{"formula": "LuIn3C6N12", "sg": "R3", "xc": "hybrid DFT (HSE06)", "calculated band gap [eV]": 3.74}
{"formula": "Au3As", "sg": "Pm-3m", "xc": "hybrid DFT (HSE06)", "calculated band gap [eV]": 1.24}
{"formula": "ScPbIO6", "sg": "P312", "xc": "WC", "calculated band gap [eV]": 0.86}
{"formula": "Mg2CdO3", "sg": "P-3m1", "case": "at p = 4 GPa", "xc": "hybrid DFT (HSE06)", "calculated band gap [eV]": 3.78}
{"formula": "Co2RuSi2", "sg": "I4/mmm", "xc": "DFT (PBEsol)", "calculated band gap [eV]": 0.00}
{"formula": "Ba2SrSnO", "sg": "P4/mmm", "xc": "HISS", "calculated band gap [eV]": 0.00}
{"formula": "TiNbAu", "sg": "P4/nmm", "xc": "hybrid DFT (HSE06)", "calculated band gap [eV]": 0.00}
{"formula": "ilmenite CdSnO3", "sg": "R-3", "case": "biaxially strained by -1.2% in the (10-10) plane", "xc": "hybrid DFT (HSE06)", "calculated band gap [eV]": 2.83, "experiment": "unstrained CdSnO3 (ilmenite, R-3): band gap = 3.07 eV"}
{"formula": "InP", "case": "+1.2% [110]/[001] shear strain", "xc": "r2SCAN+SOC", "calculated band gap [eV]": 0.97, "experiment": "unstrained InP (sphalerite, F-43m): band gap = 1.35 eV (at Γ)"}
{"formula": "Cd2HgO3", "sg": "R-3m", "xc": "DFT (PBEsol)", "calculated band gap [eV]": 0.00}
{"formula": "Li4OCl2", "sg": "I4/mmm", "xc": "DD-r2SCANH", "calculated band gap [eV]": 8.72}
{"formula": "FeCo5Te6", "sg": "R-3", "xc": "hybrid DFT (HSE06)", "calculated band gap [eV]": 0.00}
{"formula": "Ag4SiGeS6", "sg": "Cm", "xc": "HISS", "calculated band gap [eV]": 1.61}
{"formula": "Pb4SnS3Se2", "sg": "Imm2", "case": "biaxially strained by -3% in the (100) plane", "xc": "HSE12s+SOC", "calculated band gap [eV]": 0.00}
{"formula": "BaZnGa2Al", "sg": "I-4m2", "case": "-1% uniaxial deformation along [001]", "xc": "hybrid DFT (HSE06)", "calculated band gap [eV]": 0.00}
{"formula": "PbC2O4", "sg": "C2/c", "case": "fixed SnC2O4 cell", "xc": "rev-vdW-DF2", "calculated band gap [eV]": 2.89}
{"formula": "W2IrCu", "sg": "I4/mmm", "xc": "TPSS", "calculated band gap [eV]": 0.00}
{"formula": "Ca6ZrSe8", "sg": "Fm-3m", "case": "at 2 GPa", "xc": "DFT (LDA)", "calculated band gap [eV]": 1.31}
{"formula": "Ca2BiSb2", "sg": "Immm", "case": "biaxially strained by +2.4% in the (100) plane", "xc": "DFT (PBEsol)", "calculated band gap [eV]": 0.00}
{"formula": "PtCu2Ga", "sg": "P4/mmm", "xc": "BLYP", "calculated band gap [eV]": 0.00}
{"formula": "Sr2AgAu3Al6", "sg": "P-6m2", "xc": "hybrid DFT (HSE06)", "calculated band gap [eV]": 0.00}
{"formula": "AgLi2LaP2", "sg": "P-3m1", "case": "+1.5% uniaxial deformation along [0001]", "xc": "hybrid DFT (HSE06)", "remark": "doubtful: the k-points may have missed a band edge, or a crossing of bands", "calculated band gap [eV]": 0.81}
{"formula": "MgSrPdAg", "sg": "R3m", "xc": "r2SCAN+D3(BJ)", "calculated band gap [eV]": 0.00}
{"formula": "SrRuZnH6", "sg": "R3m", "xc": "PBEsol+DMFT", "calculated band gap [eV]": 2.45}
{"formula": "TaNbBi2", "sg": "Pmm2", "case": "biaxially strained by -2% in the (010) plane", "xc": "DFT (r2SCAN)", "calculated band gap [eV]": 0.00}
{"formula": "HfNbV2C4", "sg": "Cmmm", "xc": "hybrid DFT (HSE06)", "calculated band gap [eV]": 0.00}
{"formula": "Pb3Hg3SeTe5", "sg": "Pmm2", "xc": "PBE0", "calculated band gap [eV]": 1.42}
{"formula": "LaFeSi2", "sg": "C2/m", "xc": "hybrid DFT (HSE06)", "calculated band gap [eV]": 0.00}
{"formula": "SbAsS2F2", "sg": "Pmn21", "xc": "HSE06+D3(BJ)", "calculated band gap [eV]": 2.06}
{"formula": "RhPtAs", "sg": "F-43m", "xc": "HSEsol+SOC", "calculated band gap [eV]": 0.00}
{"formula": "NbAs", "sg": "I41md", "case": "+1% biaxial strain in the (110) plane", "xc": "hybrid DFT (HSE06)", "calculated band gap [eV]": 0.00, "experiment": "unstrained NbAs (I41md): band gap = 0 eV (metallic, no gap)"}
{"formula": "ZrNb5C6", "sg": "P4/mmm", "xc": "DFT (LDA)", "calculated band gap [eV]": 0.00}